Simulation summary

Mg3Y2Si3N8 in Pm, neutral Mg vacancy (site 2 of 2), 32-atom cell
functional: PBEsol
total magnetization of the cell: 2 μB
maximum spin magnetic moment on a single atom: 0.630 μB

NiRh$_5$, (110) surface slab, approx. thickness: 8 Å, orientation: {100} (parent cubic basis)
functional: HISS
calculated band gap: 0.00 eV

Cu$_3$Ti$_3$O in Fd$\bar{3}$m, Ag incorporated on the Cu sublattice (AgCu) (6-fold site), 1 in every 12 substituted
functional: r²SCAN
ΔE$_{sub}$: 0.70 eV

HgZn4S3Te2 in Cm, neutral Zn vacancy (next to 4 S), 30-atom cell, from the pure elements
functional: LDA
remark: doubtful: it includes the strain energy of another functional's geometry
E$_f$: 3.02 eV

Mo$_3$TiN$_4$ in P6$_3$/mmc
functional: HSE12
electronic density of states near the Fermi level (within about 0.4 eV): 0.348 states/eV per atom

ZnMg$_4$Ca$_2$ (0001) surface in R$\bar{3}$m, slab thickness = 7.4 Å
functional: PBEsol
remark: doubtful
electronic density of states near the Fermi level (within about 0.2 eV): 0.545 states/eV per atom

IrRh2Ni2Al5 in R3m, Si substituting for Al (next to 1 Ir, 1 Ni and 6 Rh), 20% Si
functional: LDA
electronic density of states near the Fermi level (within about 0.4 eV): 0.343 states/eV per atom

orthorhombic magnesium metasilicate perovskite, Pt incorporated on the Mg sublattice (PtMg), 1 in every 8 substituted
functional: HSE06
ΔE$_{sub}$: 8.99 eV

BiYNa$_2$Te$_4$ in P2/m, Mg incorporated on the Bi sublattice (MgBi), 1 in every 4 substituted
functional: MS0
remark: doubtful: it includes the strain energy of another functional's geometry
ΔE$_{sub}$: -0.46 eV

AgBC4N4 in P-43m
functional: HSE06
G$_{Hill}$: 4.41 GPa
Hill Young's modulus E$_H$: 12.66 GPa
c$_{11}$: 35.81 GPa
c$_{12}$: 31.16 GPa
c$_{44}$: 6.76 GPa
ν$_{VRH}$: 0.435

PdCr$_2$Te$_6$, 2D sheet
functional: optPBE-vdW
WF: 5.19 eV

Pd$_3$V in P6$_3$/mmc
functional: SevenNet-l3i5 (machine-learned potential)
min. optical phonon freq. at Γ (imag. as negative): 46.49 cm-1

Al$_4$Ga$_4$AsSb$_7$ in Cm
functional: HSE06
calculated largest gap near E$_F$: 1.069 eV
calculated ε(lowest unoccupied) − ε(highest occupied): 1.069 eV

NiCuZnAl in P4mm, (110) surface, 8.2 Å film
functional: PBEsol
WF: 4.77 eV

Ru$_3$NbTi$_2$ (101) surface in P4/mmm, slab thickness = 8.7 Å
functional: PBEsol
electronic density of states near the Fermi level (within about 0.2 eV): 0.760 states/eV per atom

KCu2TaSe4 in Pm, neutral Cu-on-Ta antisite, 32-atom cell, from the pure elements
functional: WC
remark: doubtful: it includes the strain energy of another functional's geometry
E$_f$: 4.34 eV

Y2VAsO8 in I-4m2, neutral O vacancy (next to 1 V), 36-atom cell
functional: HSE06
calculated largest gap near E$_F$: 3.042 eV
calculated ε(lowest unoccupied) − ε(highest occupied): 1.907 eV

InSr$_2$SbO$_6$ in P2$_1$/c
functional: AM05
calculated largest gap near E$_F$: 1.857 eV
calculated ε(lowest unoccupied) − ε(highest occupied): 1.857 eV
lab value: band gap 4.2 eV (powder, diffuse reflectance)

MgRb$_2$ClBr$_3$ (100) surface in Immm, slab thickness = 12.5 Å
functional: HSE12+SOC
E$_{vac}$ − E$_{VBM}$: 6.54 eV

rhombohedral LaGaO3 in R-3c, Sr substituting for La, 1 in 8
functional: LDA
remark: doubtful
total magnetization of the cell: 0.012 μB
maximum spin magnetic moment on a single atom: 0.001 μB

RhCo$_3$Y$_2$ in R$\bar{3}$m
functional: SOGGA11
remark: not the ground state; doubtful
average volume per atom: 16.7 Å³ per atom

TlRbS (110) surface in C2/m, slab thickness = 16.8 Å
functional: HSE06
E$_{vac}$ − E$_{VBM}$: 3.98 eV

Ni$_2$PtCo$_3$Fe$_4$ (110) surface in P4mm, slab thickness = 8.0 Å
functional: WC
electronic density of states near the Fermi level (within about 0.2 eV): 0.782 states/eV per atom
spin polarisation of the electronic states near the Fermi level: -58.77 %
maximum spin magnetic moment on a single atom: 2.971 μB

Ag$_5$Ca in F$\bar{4}$3m, neutral vacant Ag site (VAg) (16-fold site), 24-atom supercell
functional: PBEsol
remark: doubtful: a label or description may not fit the structure that was computed
electronic density of states near the Fermi level (within about 0.4 eV): 0.366 states/eV per atom